Compound; Space group; Case; measured; Functional; Remark; Result
Sn7GeAs8Se8; P2; at 1 GPa; -; rVV10; without LO-TO splitting; highest optical phonon frequency at Γ 262 cm-1
Ti5Ag; Cmmm; -; -; PBEsol; -; theoretical band gap Eg 0.00 eV
Sr2Au2SSeF2; P4mm; -; -; PBEsol; doubtful: the gap is so narrow that the bands may be inverted; mh* (harmonic average over directions) 0.387 m₀
Co4Mn3Fe; Im-3m; -; -; PBEsol+SOC; -; theoretical band gap Eg 0.00 eV
InBN2; No. 115; under biaxial strain of +1.5% in the (110) plane, other dimensions fixed; -; PBEsol; -; "elastic strain energy 6.714 meV/atom; half-trace of the in-plane stress tensor (compression negative) 7.338 GPa"
GeBi4Te7; No. 164; -; band gap 0.21 eV (electrical resistivity); M06; -; theoretical smallest valence-to-conduction band gap at the same k-point 1.646 eV
Cs2AuI; P4/mmm; -; -; WC; -; V/N 40.9 Å³/atom
ScAlB2N4; No. 6; -; -; PBEsol; doubtful: the cell and its end members may not have kept one structure; excess enthalpy over a mechanical mixture of Pm ScAl3N4 and Pm ScB3N4 105.7 meV/atom
A15 Nb3Pt; No. 223; -; -; SG4; -; formation energy -0.43 eV per atom
InAlPSb; P2221; -; -; HSE06; -; V/N 27.2 Å³/atom
Ti-Au compound TiAu2; No. 139; -2.4% isotropic strain within the (100) plane; unstrained TiAu2 (I4/mmm): volume 16.74 Å³/atom (diffraction); HSE06; -; V/N 16.9 Å³/atom
Zr2Al; I4/mcm; +4.5% uniaxial strain along [100]; -; HSE06; -; lowest ω_opt(Γ) (< 0 if imaginary) 80.85 cm-1
PbSiS2Se2; No. 5; -; -; SCAN+rVV10; -; effective mass of electrons 0.44 m₀
V4Ni; C2/m; -3% biaxial strain in the (001) plane; -; r2SCAN; -; "longest Ni bond length in the first coordination shell 2.983 Å; strain along the (001) plane normal 4.831 %"
Zn4SSe3; No. 115; -; -; PET-MAD-S 1.6 (machine-learned potential); -; formation energy -0.90 eV per atom
NaICl2; P63/mmc; -; -; PBEsol+D3(BJ); -; lowest ω_opt(Γ) (< 0 if imaginary) -26.52 cm-1
AgInSiTe4; I-4; -; -; PBEsol; without LO-TO splitting; highest optical phonon frequency at Γ 349 cm-1
SiGe; R-3m; -1.5% biaxial strain in the (0001) plane; -; PBEsol; -; V/N 20.8 Å³/atom
wurtzite GaN; P63mc; +1.2% uniaxial strain along [1-100]; unstrained GaN (P63mc): volume 11.52 Å³/atom (diffraction); PBEsol+D3; -; V/N 11.4 Å³/atom
MgCd2ZnSO3; Pm; +0.8% uniaxial strain along [010]; -; PBEsol; -; V/N 15.6 Å³/atom
thallium lead bromide TlPbBr3; No. 161; -; -; SevenNet-l3i5 (machine-learned potential); -; "G_Hill 4.79 GPa; Hill-averaged Young's modulus 13.18 GPa; c11 25.14 GPa; c12 16.43 GPa; c13 15.32 GPa; c33 19.26 GPa"
barium yttrium copper selenide BaYCuSe3; No. 63; under biaxial strain of -3% in the (001) plane, other dimensions fixed; -; HSE06; -; theoretical smallest valence-to-conduction band gap at the same k-point 2.019 eV
Pt-Ni compound PtNi3; No. 166; -; -; PBEsol+DMFT; -; "maximum dynamically screened moment of a d shell in the paramagnetic state 0.433 μ_B; largest equal-time local magnetic moment of any d shell 1.057 μ_B; m*/m_band 2.524"
CuZn2As2O8; P-1; -; -; PBEsol; -; net magnetic moment μ 0.08 μ_B/atom